According to r²SCAN, Nd4Ni3Ga (space group Pmm2) has a volume of 23 Å³ per atom.
According to r²SCAN, Ti6AlSn (space group P-6m2) has a bulk modulus of 124 GPa.
According to HSE06, Lu2Sn2O7 (space group Fd-3m) has a computed band gap of 4.5 eV.
At the r2SCAN+rVV10 level, Tl2Hg3Se4 (space group C2/c) shows a volume of 28 Å³ per atom. In the lab, it shows a volume of 27.26 Å³/atom (293 K, diffraction).
At the r²SCAN level, the (100) surface plane of CdFeO3 (space group Pnma) shows an adsorption energy of whole H2 in r2SCAN of -0.11 eV.
At the r2SCAN+D4 level, the (101) surface plane of VS2I2 (space group P-1) shows a surface energy of 0.2 J/m².
At the r²SCAN level, the (101) surface plane of YMgCo2Ni2 (space group Imm2) shows a surface energy of 1.8 J/m².
According to HSE06, CsWN2 (space group Fd-3m) has a computed band gap of 0.0 eV.
At the r²SCAN level, Ba4ZrN4 (space group P-1) shows an energy of formation of -1.0 eV per atom.
According to the study of a defect (r2SCAN, against HSE06's band edges, with one trapped carrier's self-interaction removed), an Y atom occupying a Zr lattice site in polar orthorhombic ZrO2 has a defect's formation energy in mid-gap, under the growth that favours it of -0.02 eV.
At the RPBE level, the (001) surface plane of NaCuTe (space group P4/nmm) shows an adsorption energy of CO by RPBE of -0.11 eV.
According to r2SCAN+rVV10, C12N2F10 (space group C2/c) has a bulk modulus of 18 GPa.
According to HSE06, Tl2CdSnTe4 (space group I-42m) has a computed band gap of 0.8 eV.
At the r²SCAN level, Sc2Rh5CuB2 (space group P4/mbm) shows a net moment of 0.0 μB per atom.
At the r2SCAN+D4 level, VSCl (space group C2/m) shows a largest atomic moment of 1.72 μB, a magnetisation of 0.38 T and a lead of parallel spins over the best other order of 2 meV per magnetic atom.
According to r²SCAN, Ta8Al (space group I4/mmm) has a density of 15.26 g/cm³, an energy above competing phases of 57 meV/atom, a cohesive energy of 7.53 eV/atom and a states at Fermi level of 0.98 per eV per atom.